Simulation summary

1. BaAl2ZrO6 in R32: PBEsol calculated minimum vertical band gap 3.050 eV
2. HfSn3Se6S2, sheet, +1.5% biaxial strain in its plane: optB86b-vdW calculated minimum vertical band gap 0.322 eV
3. ZnIn2GeO6 in P-6m2: PBEsol+D3(BJ) ΔE_f -1.56 eV per atom
4. HgMgSeTe in R3m: PBE0 calculated bandgap 1.53 eV
5. W2MoO9 in Cmmm, -0.75% uniaxial strain along [010]: PET-OMAD-S (machine-learned potential) elastic strain energy 0.926 meV/atom, stress along the uniaxial loading direction (positive for tension) -2.603 GPa
6. W3MoS5Se3 in Pm, under an applied pressure of 8 GPa: GFN1-xTB (tight binding) (remark: doubtful) m_e* 0.67 m_e
7. tungsten diphosphide (WP2) in C2/m: PBEsol ΔE_f -0.47 eV per atom
8. NaInClBr in Amm2: PET-OMAD-S (machine-learned potential) (remark: doubtful: it includes the strain energy of another functional's geometry) ΔE_f -1.18 eV per atom
9. InAlPSb in Pmm2: PBEsol mean atomic volume 27.0 Å^3/atom
10. manganese selenide (MnSe) in P63/mmc: RPBE (remark: not the ground state) total magnetic moment per atom 1.97 μ_B/atom
11. Ta3Ga in Cmmm: r²SCAN mass density 14.66 g cm⁻³, average nearest-neighbor distance ⟨d_NN⟩ 2.775 Å, lattice constant a 3.485 Å, b 4.451 Å, c 8.947 Å, average distance from the Ta site to its 14 nearest neighbors 3.032 Å
12. TaZrSi2 in R-3m, biaxial ε_∥ = +1%, (0001) plane: WC N(E_F) 0.585 states/eV per atom
13. zinc-blende cupric oxide, under an applied pressure of 1 GPa: LDA calculated bandgap 0.00 eV
14. W3GeSi5 in Fmm2, +4.5% biaxial strain in the (001) plane, other dimensions held: PBEsol (remark: doubtful: the average over energy may be far from the value at the Fermi level itself, and can even change the other way) near-Fermi-level density of states (DOS, window half-width ≈ 0.2 eV) 0.110 states/eV per atom
15. NiCO3 in R-3c, +1% biaxial strain in the (0001) plane, other dimensions held: mBJ maximum site-projected spin moment 1.829 μB [experimental value: NiCO3 (R-3c): ordered moment = 1.9 μB (for Ni, at 4.5 K, by neutron diffraction, on a powder)]
16. La4Se3S in Pm-3m: rev-vdW-DF2 G_H 31.68 GPa, aggregate Young's modulus Y (VRH) 83.51 GPa, elastic stiffness c11 192.8 GPa, elastic stiffness c12 18.16 GPa, elastic stiffness c44 13.47 GPa
17. β-Zn2V2O7 in C2/m, at 1.5 GPa: PBE lattice constant a 6.743 Å, b 8.499 Å, c 5.031 Å, mass density 4.139 g cm⁻³, average nearest-neighbor distance ⟨d_NN⟩ 1.773 Å, min. V–1NN distance 1.703 Å
18. VMoS2 in P-3m1: PBE ΔE_f -0.61 eV per atom
19. Sn2ZrS5Se in P3m1: rev-vdW-DF2 mean atomic volume 23.3 Å^3/atom
20. Ca3SiSe in Imma, -3% biaxial strain in the (001) plane: PBEsol elastic strain energy 7.602 meV/atom, mean in-plane normal stress in the tension-positive convention -1.421 GPa
21. Na2TiMoO6 in R3, -3% biaxial strain in the (0001) plane: PET-OMAD-S (machine-learned potential) elastic strain energy 16.94 meV/atom, mean in-plane normal stress in the tension-positive convention -8.458 GPa
22. PbSiAs2 in R3m, +0.75% biaxial strain in the (0001) plane: MACE-MPA-0+D3(BJ) (machine-learned potential) mean atomic volume 27.5 Å^3/atom
23. MgZnSSe in P3m1: LDA mean atomic volume 22.1 Å^3/atom
24. NbTiV2O8 in Imm2: PW91 near-Fermi-level density of states (DOS, window half-width ≈ 0.4 eV) 0.381 states/eV per atom, DOS spin polarization near E_F 67.96 %, maximum site-projected spin moment 1.304 μB
25. NaLiS2 in P63/mmc: rSCAN m_e* 0.67 m_e
26. C3Si7 in R3m: PBEsol ΔE_f 0.19 eV per atom
27. WMoSe4, two-dimensional (2D) nanosheet: HSEsol conduction band minimum below the vacuum level 3.62 eV
28. GaAlO3 in Cm, (001) biaxial strain, ε_∥ = +1%, ε_⊥ = 0: PBE+D3(BJ) hole conductivity effective mass (directional harmonic mean) 4.368 m_e
29. LiScS2 in R-3m: WC calculated minimum vertical band gap 2.367 eV
30. Fe5Co2Pd2Ni in Amm2, uniaxial [100] strain of +1%: EAM (force field) (remark: doubtful: it relaxed to a cell whose proportions differ from the given one's by over 8%) elastic strain energy 0.229 meV/atom, stress along the uniaxial loading direction (positive for tension) 0.596 GPa
31. 4H-Ag in P63/mmc: optB88-vdW near-Fermi-level density of states (DOS, window half-width ≈ 0.2 eV) 0.279 states/eV per atom, mean magnitude of the group velocity on the Fermi surface 13.55 10⁵ m/s
32. ZrTeO4 in Cmmm: mBJ hole conductivity effective mass (directional harmonic mean) 1.692 m_e